| compound | symmetry | case | functional | E_vac − EF [eV] | experiment |
|---|---|---|---|---|---|
| CaZnSi | P63/mmc | (10-12) surface | r2SCAN | 3.8 | - |
| Na2Pd2Ag | Immm | (001) surface | r2SCAN | 2.4 | - |
| RaYPt₂ | Pmmn | (0 0 1)-oriented surface | r2SCAN | 1.8 | - |
| Sr₂Ir | P3̄m1 | (0001)-oriented surface | PBE | 2.2 | - |
| AcPt | Cmcm | (1 3 0)-oriented surface | PBE | 2.8 | - |
| Ti₃Au₂C₂ | R3̄m | (0001)-oriented surface | r2SCAN+rVV10 | 3.7 | - |
| Ti₂W | I4/mmm | (0 0 1)-oriented surface | PBE | 3.3 | - |
| Rb₃Cu₄Se₄ | C2/m | (4 0 1̄)-oriented surface | PBE | 3.4 | - |
| La₃Ta₂N₆ | I4/mmm | (1 0 1)-oriented surface | r2SCAN | 2.5 | - |
| HfTa | Pm3̄m | (2 1 1)-oriented surface | PBE | 3.8 | - |
| BaAuGa | P2₁3 | (2 1 0)-oriented surface | r2SCAN | 3.0 | - |
| NiAs-type PtBi | - | (101̄0)-oriented surface | PBE | 4.1 | - |
| L21 Ni₂TaAl | - | (1 1 0)-oriented surface, spin polarisation off | r2SCAN | 4.5 | - |
| CaNiGe | Pnma | (1 0 1)-oriented surface, spin polarisation off | r2SCAN | 2.5 | - |
| ThNi2H2 | P6/mmm | (20-21) surface, no spin | r2SCAN+rVV10 | 3.9 | - |
| Yb3SiO | Pnma | (120) surface | r2SCAN+rVV10 | 2.9 | - |
| Hf₂Sb₃Te | P4/nmm | (1 0 0)-oriented surface | r2SCAN+rVV10 | 4.8 | - |
| L12 ScIr3 | Pm-3m | (111) surface | PBE | 4.5 | - |
| Ti₂Nb₄O₂N₅ | P3̄m1 | (0001)-oriented surface | r2SCAN | 5.1 | - |
| BaGe₂ | P6/mmm | (1 3 0)-oriented surface | r2SCAN+rVV10 | 3.1 | - |
| HgMo₆S₈ | R3̄ | (112̄0)-oriented surface | r2SCAN | 5.3 | - |
| delta-AuSn | P6₃/mmc | (101̄0)-oriented surface | PBE | 4.2 | - |
| YPb₂ | Cmcm | (0 2 1)-oriented surface | PBE | 3.9 | - |
| BaCu | P6₃/mmc | (0001)-oriented surface | r2SCAN | 2.5 | BaCu (P63/mmc): work function = 2.5 eV |